We ran WC on a neutral Mg-on-Si antisite (site 2 of 3) in Mg3GeSi4N8 [C2] (32-atom cell, from the pure elements) (remark: doubtful: it includes the strain energy of another functional's geometry) and found that its defect formation energy is 0.65 eV.
We ran GGA-PBEsol on a neutral Te vacancy (site 4 of 8) in CdZn7Te8 [P3m1] (48-atom cell, from the pure elements) and found that its defect formation energy is 1.81 eV.
When a neutral selenium vacancy (site 2 of 4) in ordered Hf0.75Zr0.25S0.5Se1.5 [No. 8] (36-atom cell) is calculated with r2SCAN+D3(BJ), the mean outward shift of the defect site's first shell of neighbours is 0.360 Å and the largest shift of a host atom is 0.375 Å.
We ran SG4 on neutral gallium on the indium site (site 1 of 7) in ordered In0.875Ga0.125As0.625Sb0.375 [No. 160] (48-atom cell, from the pure elements) (remark: doubtful: it includes the strain energy of another functional's geometry) and found that its defect formation energy is 0.05 eV.
We ran rVV10 on a neutral Ti-on-Mo antisite (site 2 of 2) in TiMo3Te8 [Cm] (24-atom cell, from the pure elements) and found that its defect formation energy is -1.02 eV.
We ran GGA-PBEsol on the B20 PtAl(001) surface (7.3 Å film) and found that its calculated band gap is 0.00 eV. As measured, bulk PtAl (P213) has a band gap of 0 eV (a metal, no gap).
We ran optB86b-vdW on a neutral nickel vacancy (site 1 of 3) in Mo-Ni compound MoNi7 [No. 187] (24-atom cell) and found that its density of states within about 0.4 eV of the Fermi level is 1.389 states/eV per atom.
We ran vdW-DF-cx on the Sc-Nb-Co compound ScNbCo4 [No. 216] and found that its density of states within about 0.4 eV of the Fermi level is 1.296 states/eV per atom.
We ran r2SCAN+rVV10 on a neutral yttrium vacancy (next to 6 Sb) in Y4Sb3Bi [No. 221] (32-atom cell) and found that its calculated gap between filled and empty levels is 0.000 eV.
We ran r²SCAN on a tin dopant on a silicon site in BaAu2SiSe4 [No. 23] (1 in 4) and found that its substitution energy is 0.36 eV.
We ran GGA-PBEsol on ScHfAu4 [C2/m] and found that its bulk modulus is 159 GPa.
When TaWAs2 [Amm2] is calculated with PET-OMAD-S (machine-learned potential), the volume is 16.2 Å³ per atom.
We ran PBEsol+DMFT on Mo2VSnS8 (molybdenum vanadium tin sulfide) [No. 156] and found that its largest lasting moment of a d shell in the paramagnet is 0.564 μB and its largest instantaneous moment of a d shell is 1.836 μB.
When the Mn-Rh-In compound MnRh2In [No. 123] (under -1% of biaxial strain in the (001) plane) is calculated with r²SCAN, the density of states within about 0.4 eV of the Fermi level is 0.528 states/eV per atom, the spin polarisation near the Fermi level is 54.74 % and the largest spin moment on one atom is 3.988 μB.
We ran PBE0 on Ir substituting for Mg in wurtzite MgSe [P63mc] (2.78% Ir) and found that its calculated widest gap near the Fermi level is 2.910 eV, its calculated gap between filled and empty levels is 2.910 eV, its net spin moment of the cell is 3 μB and its largest spin moment on one atom is 1.925 μB. As measured, undoped MgSe (zinc blende, F-43m) has a band gap of 4.05 eV (300 K).
When the IrSbTe(001) surface [No. 198] (12.8 Å film) is calculated with GGA-PBEsol, the surface energy is 1.18 J/m².
We ran r²SCAN on Ru2Rh [P-3m1] and found that its density of states within about 0.2 eV of the Fermi level is 0.967 states/eV per atom.
When an iodine dopant on a tellurium site in Sb2Se2Te [No. 160] (1 in 7) is calculated with r2SCAN+D3(BJ), the lattice constant a is 4.160 Å, the lattice constant c is 29.46 Å, the mean distance from the doped site to its 3 nearest neighbours is 3.219 Å and the change in volume per atom is 1.960 %.
We ran r²SCAN on the (100) surface of EuIr2Si2 [I4/mmm] (4.1 Å film) and found that its density of states within about 0.2 eV of the Fermi level is 0.905 states/eV per atom, its spin polarisation near the Fermi level is 45.99 % and its largest spin moment on one atom is 6.489 μB.
When Ni substituting for Co in V6RhCo [Pm-3] (1 in 4) is calculated with PET-OMat-S (machine-learned potential), the substitution energy is 0.03 eV.
When a gallium dopant on a copper site (site 2 of 2) in famatinite Cu3SbS4 (1 in 12) is calculated with HSE (remark: doubtful: it includes the strain energy of another functional's geometry), the substitution energy is 0.54 eV.
When the (100) surface of LiZnPO4 (lithium zinc phosphate) [No. 82] (11.8 Å film) is calculated with r²SCAN, the surface energy is 0.75 J/m².
We ran GGA-PBEsol on a niobium dopant on a zirconium site in Zr-Cr-Ni compound ZrCrNi4 [No. 216] (1 in 4) (remark: not the ground state) and found that its lattice constant a is 6.677 Å, its mean distance from the doped site to its 16 nearest neighbours is 2.771 Å and its change in volume per atom is -1.135 %.
We ran SevenNet-l3i5 (machine-learned potential) on the (100) surface of Ta-Nb-Mo compound Ta2NbMo5 [No. 139] (9.0 Å film) and found that its surface energy is 2.36 J/m².
We ran HISS on neutral zirconium on the titanium site in Sc-Zr-Ti-Al compound ScZrTiAl [No. 129] (32-atom cell) and found that its density of states within about 0.4 eV of the Fermi level is 0.690 states/eV per atom.
We ran r2SCAN+D3(BJ) on HfTaS2Se2 [No. 10] and found that its mean spacing of the layers is 6.096 Å.
When La2ScIr4Sb3 (lanthanum scandium iridium antimonide) [No. 21] is calculated with optB86b-vdW, the density of states within about 0.4 eV of the Fermi level is 0.649 states/eV per atom.
When Sc substituting for Ca in Ca2NbNi3As4 [C222] (1 in 6) is calculated with WC (remark: doubtful: it includes the strain energy of another functional's geometry), the substitution energy is 0.35 eV.
When a manganese dopant on an iron site in Fe-Rh-Ni compound FeRhNi6 [No. 123] (1 in 4) is calculated with vdW-DF2 (remark: doubtful: it includes the strain energy of another functional's geometry), the substitution energy is -0.13 eV.
When a tungsten dopant on a molybdenum site in Na2CrMoO4 (sodium chromium molybdenum oxide) [No. 10] (1 in 4) is calculated with r2SCAN+rVV10 (remark: doubtful), the largest spin moment on one atom is 2.571 μB.
When the (10-10) surface of V-Ru compound V2Ru [No. 164] (10.7 Å film) is calculated with HSE, the work function is 3.95 eV.
When an indium dopant on a germanium site in Ag2GeS3 [No. 36] (1 in 6) is calculated with LAK (remark: doubtful: it includes the strain energy of another functional's geometry), the substitution energy is -0.22 eV.